DFT results

According to DFT (PBEsol), Fe2As2TeSe (#2) has a cell volume per atom of 16.5 Å³/atom.
According to PBEsol+U, AuBi3O6 (#10) has a conduction-band effective mass of 1.57 mₑ.
At the HISS level, ZrTiS6 (#2) shows a computed E_g of 1.94 eV.
At the vdW-DF2 level, Ag2ZnSi2 (C2/m) (remark: doubtful: this method may have relaxed the cell to another structure than the given one) shows a formation energy per atom of 0.30 eV/atom.
At the rVV10 level, C6H18Si2S (#15) (remark: doubtful) shows a harmonic average of the effective mass of holes over crystal directions of 5.510 mₑ.
At the DFT (r2SCAN) level, LaInCu2Te4 (#10) shows a median optical transition energy E_med of 2.983 eV.
At the DFT (PBEsol) level, PbO2 (#225) (at a pressure of 3 GPa) shows a cell volume per atom of 12.4 Å³/atom. In experiments on PbO2 (P42/mnm) at ambient pressure, the volume is 13.87 Å³/atom (diffraction).
At the DFT (r2SCAN) level, Cd2Hg3ZnS6 (#8) (at a pressure of 8 GPa) shows a unit cell dimension a of 14.84 Å, a unit-cell edge length b of 3.968 Å, a lattice parameter c of 9.362 Å, a density of 6.813 g/cm^3, an avg. NN distance r_NN of 2.386 Å and a shortest Cd–X distance (X in the first shell) of 2.445 Å.
According to DFT (r2SCAN), Ni2PtCu4Al3 (#156) (at a pressure of 8 GPa) has a unit cell dimension a of 3.950 Å, a lattice parameter c of 9.719 Å, a density of 8.188 g/cm^3, an avg. NN distance r_NN of 2.355 Å, a shortest Pt–X distance (X in the first shell) of 2.518 Å and a d_max from Pt to its first coordination shell of 2.877 Å.
According to SevenNet-l3i5 (machine-learned potential), Co2FeSi (P42/mmc) has a formation energy per atom of -0.31 eV/atom. When Co2FeSi (Fm-3m) is measured, the formation enthalpy is -154 kJ/mol (powder, 298 K, high-temperature direct synthesis calorimetry).
According to DFT (PBEsol), GeSnPAs (#24) has a formation energy per atom of 0.13 eV/atom.
At the DFT (r2SCAN) level, MgZnSiO4 (#8) shows a ⟨d⟩ from the Si site to its 6 NNs of 1.830 Å.
At the PET-OMat-S (machine-learned potential) level, TiCoCuZn (#216) shows a longitudinal sound velocity v_l (polycrystalline) of 5.045 km s⁻¹, a polycrystalline transverse sound velocity of 2.195 km s⁻¹ and an elastic-constant Debye temperature T_D of 314.4 K.
According to r2SCAN+SOC, In4SeS2 (#166) (remark: doubtful: it includes the strain energy of another functional's geometry) has a formation energy per atom of -0.49 eV/atom.
According to PET-OMat-S (machine-learned potential), RuPt2Ni2Al5 (#99) has a cell volume per atom of 13.4 Å³/atom.
At the PET-MAD-S 1.6 (machine-learned potential) level, InSc3N4 (#44) shows a cell volume per atom of 13.7 Å³/atom.
At the hybrid DFT (HSE06) level, CoNi4Ru2Al4 (#156) (under +2.25% shear between [11-20] and [1-100]) shows a magnetization M of 0.44 Bohr magnetons per atom.
According to CAM-B3LYP, CdSnZn2Te4 (#82) has a computed direct gap E_g,dir of 4.150 eV.
According to DFT (PBEsol), BaNi4InO7 (#216) has a density of electronic states g(E) within roughly 0.4 eV on either side of the Fermi level of 0.675 states/eV per atom, an electron spin polarization in an energy window around E_F of -71.61 % and a largest single-site spin moment (m_max) of 1.554 μ_B.
At the DFT (PBEsol) level, Cu5Co2Ni5 (#12) shows a density of electronic states g(E) within roughly 0.4 eV on either side of the Fermi level of 1.093 states/eV per atom, an electron spin polarization in an energy window around E_F of -53.49 % and a largest single-site spin moment (m_max) of 1.731 μ_B.
At the MACE-MPA-0 (machine-learned potential) level, UCo2Si2 (#69) (+3% equibiaxial strain in (001)) shows a cell volume per atom of 15.0 Å³/atom.
At the DFT (PBEsol) level, Fe5GaSi2 (#139) shows a density of 7.930 g/cm^3, an avg. NN distance r_NN of 2.397 Å, a unit cell dimension a of 5.541 Å, a lattice parameter c of 5.526 Å and a ⟨d⟩ from the Si site to its 8 NNs of 2.397 Å.
According to DFT (PBEsol), scheelite YNbO4 has a computed E_g of 3.90 eV. When YNbO4 (C2/c) is measured, the optical gap is 4.3 eV (luminescence excitation spectrum).
According to hybrid DFT (HSE06), NiAu2 (#12) (remark: doubtful: it includes the strain energy of another functional's geometry) has a formation energy per atom of -0.02 eV/atom.
According to PET-MAD-S 1.6 (machine-learned potential), Hf3VC3N (R3m) has a lowest optical-branch frequency at the BZ center (negative for an imaginary mode) of 86.93 1/cm.
At the DFT (r2SCAN) level, Na2Ba2UO2S4 (P-1) (+3.6% uniaxial strain along [001]) shows a harmonic average of the effective mass of holes over crystal directions of 1.514 mₑ.
At the DFT (PBEsol) level, TiCo (#123) (with the lattice vectors of TiIr) shows an avg. NN distance r_NN of 2.687 Å and a ⟨d⟩ from the Co site to its 12 NNs of 2.757 Å.
At the DFT (PBEsol) level, CaLa2Ag6 (#191) (-2.4% strain along the [11-20] axis, no transverse cell relaxation) shows a density of electronic states g(E) within roughly 0.2 eV on either side of the Fermi level of 0.780 states/eV per atom, a strain energy E_s of 4.741 meV atom⁻¹ and a stress along the uniaxial loading direction (positive for tension) of -2.846 GPa.
According to PET-MAD-S 1.6 (machine-learned potential), C (#227) has a cell volume per atom of 5.6 Å³/atom. Experiment gives it a volume of 5.67 Å³/atom (323 K, diffraction).
At the hybrid DFT (HSE06) level, Pb3SnSeTe2S (#5) shows a cell volume per atom of 31.3 Å³/atom.
According to hybrid DFT (HSE06), Tl2MnSiS4 (#121) has a largest single-site spin moment (m_max) of 4.498 μ_B.
At the hybrid DFT (HSE06) level, LiLa2NbO6 (#14) (+1% strain along the [001] axis, no transverse cell relaxation) shows a computed E_g of 5.12 eV.